First-principles data

| Crystal | Symmetry | System | Method | Result | lab value |
|---|---|---|---|---|---|
| ordered Hg₀.₅Zn₀.₅O | R3m | - | DFT-PBEsol | lattice constant a 3.330 Å; lattice constant c 17.80 Å; density 8.682 g/cm³; mean distance to the nearest neighbour 2.012 Å | - |
| Sr₂ZnWO₆ (strontium zinc tungsten oxide) | P2₁/c | - | DFT-PBE | lattice constant a 5.676 Å; lattice constant b 5.677 Å; lattice constant c 9.810 Å; density 6.699 g/cm³; mean distance to the nearest neighbour 2.077 Å; β of the conventional cell 125.3 ° | a = 5.632 Å (powder XRD, on the paper's own axes) |
| ordered Ta₀.₅Nb₀.₅C | P6̄m2 | - | DFT-PBE | lattice constant a 3.709 Å; lattice constant c 4.432 Å; density 9.367 g/cm³; mean distance to the nearest neighbour 2.141 Å; shortest distance from Nb to its first shell of neighbours 2.141 Å; longest distance from Nb to its first shell of neighbours 2.216 Å | - |
| rock-salt NaCl | Fm-3m | at 4 GPa | DFT (r2SCAN) | lattice constant a 5.384 Å; density 2.487 g/cm³; mean distance to the nearest neighbour 2.692 Å; shortest distance from Na to its first shell of neighbours 2.692 Å; longest distance from Na to its first shell of neighbours 2.692 Å; change in volume -10.44 % | NaCl (Fm-3m) at ambient pressure: a = 5.63 Å (X-ray diffraction); NaCl (rock salt, Fm-3m) at ambient pressure: density 2.165 g/cm³ |
| GeScSb₃S₇ | P3m1 | - | rVV10 | lattice constant a 3.907 Å; lattice constant c 21.56 Å; density 4.121 g/cm³; mean distance to the nearest neighbour 2.683 Å; shortest distance from S to its first shell of neighbours 2.534 Å; longest distance from S to its first shell of neighbours 2.981 Å | - |
| MgAl₃B₈ (magnesium aluminum boride) | Pmmm | (001) biaxial strain, ε = +2.4% | DFT-PBEsol | lattice constant a 3.344 Å; lattice constant b 5.365 Å; lattice constant c 6.009 Å; density 2.953 g/cm³; mean distance to the nearest neighbour 1.965 Å; shortest distance from B to its first shell of neighbours 1.733 Å | - |
| HfZr2SnO8 | Amm2 | +1% biaxial strain in the (010) plane | DFT-PBE | lattice constant a 3.625 Å; lattice constant b 7.207 Å; lattice constant c 10.79 Å; density 7.160 g/cm³; mean distance to the nearest neighbour 2.055 Å; shortest distance from Sn to its first shell of neighbours 2.044 Å | - |
| Ti₄C₃ (titanium carbide) | R3̄m | (101̄0) biaxial strain, ε = -3% | DFT-PBEsol | lattice constant a 3.593 Å; lattice constant c 23.49 Å; density 4.472 g/cm³; mean distance to the nearest neighbour 2.042 Å; shortest distance from C to its first shell of neighbours 2.009 Å; longest distance from C to its first shell of neighbours 2.275 Å | - |
| TaSiC₂ | P3m1 | (0001) biaxial strain, ε = +1% | DFT-PBEsol | lattice constant a 3.245 Å; lattice constant c 16.20 Å; density 7.856 g/cm³; mean distance to the nearest neighbour 1.963 Å; shortest distance from C to its first shell of neighbours 1.877 Å; longest distance from C to its first shell of neighbours 2.128 Å | - |
| Be₄ReGa intermetallic | F4̄3m | - | DFT-PBEsol | lattice constant a 6.194 Å; density 8.163 g/cm³; mean distance to the nearest neighbour 2.279 Å | - |
| ordered Si₀.₅Ge₀.₅ | C2/c | - | DFT (r2SCAN) | lattice constant a 9.581 Å; lattice constant b 6.800 Å; lattice constant c 6.787 Å; density 4.263 g/cm³; mean distance to the nearest neighbour 2.372 Å; β of the conventional cell 134.8 ° | - |
| Ti₃Ag intermetallic | Pm3̄m | - | DFT-PBE | lattice constant a 4.098 Å; density 6.070 g/cm³; mean distance to the nearest neighbour 2.897 Å; shortest distance from Ag to its first shell of neighbours 2.897 Å; longest distance from Ag to its first shell of neighbours 2.897 Å | - |
| Co₂NiAgAl₄ intermetallic | Pmmm | -0.5% uniaxial deformation along [100] | DFT-PBEsol | lattice constant a 2.863 Å; lattice constant b 5.783 Å; lattice constant c 6.045 Å; density 6.510 g/cm³; mean distance to the nearest neighbour 2.478 Å; shortest distance from Al to its first shell of neighbours 2.418 Å | - |
| MoReS2Te2 | P3m1 | -1.6% uniaxial strain along [0001] | PBE+D3(BJ) | lattice constant a 3.290 Å; lattice constant c 12.67 Å; density 8.411 g/cm³; mean distance to the nearest neighbour 2.503 Å; shortest distance from Re to its first shell of neighbours 2.361 Å; longest distance from Re to its first shell of neighbours 2.361 Å | - |
| HgMnSbO₄ | P4₃22 | - | PBE+U | lattice constant a 6.564 Å; lattice constant c 9.427 Å | - |
| ordered Sn₀.₂₅Ge₀.₅Si₀.₂₅O₂ | Immm | - | DFT-PBE | lattice constant a 5.884 Å; lattice constant b 6.339 Å; lattice constant c 6.472 Å; density 5.779 g/cm³; mean distance to the nearest neighbour 1.867 Å | - |
| Zn6GaAl3O12 | Cm | +1% biaxial strain in the (001) plane | DFT (r2SCAN) | lattice constant a 28.02 Å; lattice constant b 3.160 Å; lattice constant c 5.358 Å; density 5.157 g/cm³; mean distance to the nearest neighbour 1.931 Å; shortest distance from Al to its first shell of neighbours 1.759 Å | - |
| Hf₃Zr₂C₂N₃ | R3m | (0001) biaxial strain, ε = +1.6% | DFT-PBE | lattice constant a 3.312 Å; lattice constant c 39.51 Å; density 10.40 g/cm³; mean distance to the nearest neighbour 2.300 Å; shortest distance from N to its first shell of neighbours 2.270 Å; longest distance from N to its first shell of neighbours 2.389 Å | - |
| ordered AlSe₀.₅S₀.₅ | P3m1 | - | r2SCAN+D3(BJ) | lattice constant a 3.646 Å; lattice constant c 32.28 Å; density 2.949 g/cm³; mean distance to the nearest neighbour 2.373 Å; shortest distance from Al to its first shell of neighbours 2.330 Å; longest distance from Al to its first shell of neighbours 2.578 Å | - |
| AgMnO2 | Cmcm | +2% biaxial strain in the (001) plane | DFT-PBEsol | lattice constant a 2.946 Å; lattice constant b 5.576 Å; lattice constant c 12.23 Å; density 6.444 g/cm³; mean distance to the nearest neighbour 1.975 Å; shortest distance from Ag to its first shell of neighbours 2.068 Å | - |
| Ga2TiO5 | C2/c | - | DFT-PBE | lattice constant a 10.12 Å; lattice constant b 5.029 Å; lattice constant c 7.061 Å; density 5.269 g/cm³; mean distance to the nearest neighbour 1.930 Å; β of the conventional cell 110.4 ° | - |
| ordered InSe₀.₈₇₅S₀.₁₂₅ | Pm | - | r2SCAN+D3(BJ) | lattice constant a 6.932 Å; lattice constant b 4.005 Å; lattice constant c 16.97 Å; density 5.348 g/cm³; mean distance to the nearest neighbour 2.622 Å; β of the conventional cell 97.82 ° | - |
| ordered AgTa₀.₅Nb₀.₅O₃ | R3̄ | -1% uniaxial deformation along [0001] | DFT-PBEsol | lattice constant a 5.490 Å; lattice constant c 13.69 Å; density 8.166 g/cm³; mean distance to the nearest neighbour 2.063 Å; shortest distance from Ag to its first shell of neighbours 2.362 Å; longest distance from Ag to its first shell of neighbours 2.362 Å | - |
| MnGa4 | Im-3m | - | DFT-PBE | lattice constant a 5.616 Å; density 6.260 g/cm³; mean distance to the nearest neighbour 2.432 Å; shortest distance from Mn to its first shell of neighbours 2.432 Å; longest distance from Mn to its first shell of neighbours 2.432 Å | a = 5.596 Å (cubic PtHg4 type, 300 K, powder X-ray diffraction) |